First-principles data

2H-NbSe₂ (P6₃/mmc, #194) | PBEsol+DMFT | largest screened d-shell local moment in the paramagnetic phase: 0.285 μ_B | maximum short-time (τ = 0) d-shell moment: 1.713 μ_B | quasiparticle mass renormalization: 1.202
GeIn₂Te₄ (R-3m, #166), on the lattice of GeBi2Te4 | rev-vdW-DF2 | calculated band-gap energy: 0.00 eV
CrNa₆S₄ (P6₃mc, #186), spins ferromagnetic | DFT-r2SCAN | total magnetic moment per atom: 0.36 μB per atom
L10 CoPt (P4/mmm), -2.25% biaxial strain in the (001) plane | DFT-PBEsol | lattice parameter a: 2.595 Å | unit-cell parameter c: 3.750 Å | volumetric mass density: 16.70 g/cm³ | mean nearest-neighbour distance: 2.595 Å | distance from platinum to the closest atom in its first coordination shell: 2.595 Å | longest Pt–X distance (X = first-shell neighbor): 2.624 Å [measured: unstrained CoPt (P4/mmm): a = 2.691, c = 3.684 Å (diffraction); unstrained CoPt (phase not stated): density = 15.74 g/cm³ (annealed, partially ordered)]
Ba₃O₄Zn (Amm2, #38) | evGW0@r2SCAN | calculated band-gap energy: 2.77 eV
W8Pt (I4/mmm) | SevenNet-l3i5 (machine-learned potential) (remark: without LO-TO splitting) | highest Γ-point phonon frequency: 193 cm⁻¹
ordered Sb₂S₁.₅Se₁.₅, 2D slab, +2% biaxial strain in its plane | SCAN | calculated min. direct gap: 1.337 eV
Ge₂HfPt₂ (I4/mmm, #139) | MS0 | formation energy: -0.49 eV/atom
HfNbSe₆Sr₂ (P4/mmm, #123) | DFT-r2SCAN | DOS within ~0.2 eV of E_F: 0.303 states/eV per atom
Fe₇Pd₃ (C2/m, #12), spins alternating (010) planes | DFT-PBEsol | V/N: 12.2 Å^3/atom
C₁₄H₁₆Cu₂N₈S₄ (P-1, #2), at 1 GPa | PBEsol+DMFT | largest screened d-shell local moment in the paramagnetic phase: 0.104 μ_B | maximum short-time (τ = 0) d-shell moment: 0.432 μ_B
NiSn2 (I4/mcm) | PBEsol+DMFT | largest screened d-shell local moment in the paramagnetic phase: 0.043 μ_B | maximum short-time (τ = 0) d-shell moment: 0.953 μ_B | quasiparticle mass renormalization: 1.148
ClCr₂IS₂ (Pmm2, #25) | rev-vdW-DF2 | formation energy: -0.87 eV/atom
Al₂Ga₂S₅Se (C2, #5), -0.75% biaxial strain in the (001) plane | DFT-HSE06 | electron band mass: 0.47 m_e
NbRu5C4 (P4/mmm) | TM | formation energy: 0.70 eV/atom
monoclinic double perovskite CrO₆SbSr₂ (C2/m, #12), spins up-up-down | DFT-PBEsol | mean nearest-neighbour distance: 2.084 Å
FeS (P-6m2, #187), at 6 GPa | DFT-HSE06 (remark: not the ground state) | DOS within ~0.2 eV of E_F: 0.235 states/eV per atom | electron spin polarization in an energy window around E_F: 10.35 % | maximum atom-resolved spin moment: 3.432 μ_B [measured: FeS (hexagonal) at ambient pressure: ordered moment = 4 μB (for Fe, neutron diffraction)]
S₅SeTiZr₂ (Cm, #8), -2.25% biaxial strain in the (001) plane | HSE06+D3(BJ) | strong optical absorption onset E_onset at 10 μm⁻¹: 1.893 eV | reflectance R at λ = 589 nm: 38.84 % | refractive index at a wavelength of 589 nm: 4.091 | k at 589 nm: 0.916 | refractive index at a wavelength of 193 nm: 2.290 | k at 193 nm: 1.828
PtRh₄Si₂ (R-3m, #166) | DFT-r2SCAN | bulk modulus B_0: 210 GPa
GeRu₅ (Cmmm, #65) | DFT-r2SCAN | DOS within ~0.2 eV of E_F: 1.035 states/eV per atom
CdI2-type S₂Si | r2SCAN+D4 | median photon energy of the optical transitions: 6.910 eV | energy per atom referenced to the I4/mcm structure: 93.27 meV/atom
GeIrMnTi (F-43m, #216) | MS2 | directionally averaged hole effective mass (harmonic mean): 0.375 m_e
HfSSe₂TaTe (Pm, #6) | DFT (LDA) | DOS within ~0.4 eV of E_F: 0.456 states/eV per atom
Sc4RhCu2Pb (R-3m) | PET-OMat-S (machine-learned potential) | Voigt–Reuss–Hill shear modulus: 33.37 GPa | Young's modulus (Voigt–Reuss–Hill average): 88.32 GPa | elastic stiffness c11: 136.0 GPa | elastic stiffness c12: 68.51 GPa | elastic stiffness c13: 55.84 GPa | elastic stiffness c33: 121.4 GPa